Calculated properties

| Crystal | Symmetry | System | Functional | Result | experiment |
|---|---|---|---|---|---|
| monoclinic AgO | - | - | an optimally tuned hybrid with spin-orbit coupling | theoretical VBM–CBM gap 0.97 eV | band gap 1.0 eV (lower end of a quoted experimental range) |
| Heusler Cu2ZrAl(311) slab | - | - | r2SCAN | E_surf 1.93 J/m^2 | - |
| MgNb2O6 | P4_2/mnm | - | r2SCAN+rVV10 | theoretical VBM–CBM gap 2.63 eV | MgNb2O6 (Pbcn): optical gap 4.2 eV (single crystal, 15 K, optical absorption edge) |
| cinnabar-type HgSe | P3221 | Li on Hg's site | the study of a defect (r2SCAN+rVV10, against HSE06's band edges) | defect formation energy for a midgap Fermi level, minimized over the allowed atomic chemical potentials 0.32 eV | - |